Band gap, by material and method

Ba5Nb4O15 (P-3m1). Calculations give 5.01 eV with PBE0, 2.76 eV with GGA-PBE and 4.15 eV with HSE. In the lab it is 3.85 eV (layered perovskite), 3.59 eV (powder, UV-vis diffuse reflectance) and 3.78 eV (powder, diffuse reflectance).

red HgI2. Calculations give 1.88 eV with GW (G0W0 from PBE), 0.97 eV with LDA and 2.05 eV with HSE. Measurements give 2.13 eV (tetragonal, 300 K, direct).

UPt2Sn (P63/mmc). Calculations give 0.00 eV with LDA, 0.00 eV with GGA-PBE and 0.00 eV with WC. In the lab it is 0 eV (ZrPt2Al type, a metal, no gap).

Ti3AlC2 (P63/mmc). Calculations give 0.00 eV with GGA-PBE, 0.00 eV with r²SCAN and 0.00 eV with HSE. Measurements give 0 eV (MAX phase, a metal, no gap).

CePt (Cmcm). Calculations give 0.00 eV with LDA, 0.00 eV with GGA-PBE and 0.00 eV with r²SCAN. Measurements give 0 eV (CrB type, a metal, no gap).

MAX-phase Nb2GeC. Calculations give 0.00 eV with HSE, 0.00 eV with GGA-PBE and 0.00 eV with r²SCAN. Measurements give 0 eV (a metal, no gap).

K2Au2P2Se6 (C2/m). Calculations give 0.70 eV with GGA-PBEsol, 1.92 eV with mBJ and 0.99 eV with LDA. Experiment gives 1.93 eV (powder, 295 K, diffuse reflectance absorption edge).

half-Heusler LiMgBi (F-43m). Calculations give 1.26 eV with mBJ, 1.19 eV with GW (G0W0 from PBE) and 1.07 eV with HSE. Experiment gives 0.4 eV (antifluorite type).

Cr2AlC MAX phase. Calculations give 0.00 eV with GGA-PBE, 0.00 eV with LDA and 0.00 eV with GGA-PBEsol. Experiment gives 0 eV (MAX phase, a metal, no gap).

1T-TiSe2 (P-3m1). Calculations give 0.00 eV with GGA-PBEsol, 0.65 eV with PBE0 and 0.00 eV with r²SCAN. Experiment gives 0.08 eV (1T, normal state (1x1x1), 300 K, ARPES), 0.07 eV, 0.08 eV (1T, normal (undistorted) phase, single crystal, ARPES) and 0.07 eV (1T, normal state (1x1x1), 300 K, earlier equilibrium experiments).

Hg3AsS4Br (P63mc). Calculations give 1.59 eV with GGA-PBE, 1.31 eV with LDA and 3.20 eV with PBE0. Measurements give 2.43 eV (optical absorption) and 2.43 eV (optical gap, taken as an indirect gap, at room temperature, from a Tauc plot of absorption, on a single crystal).

shandite Co3In2S2. Calculations give 0.00 eV with LDA, 0.00 eV with GGA-PBE and 0.00 eV with r²SCAN. Experiment gives 0 eV (a metal, no gap).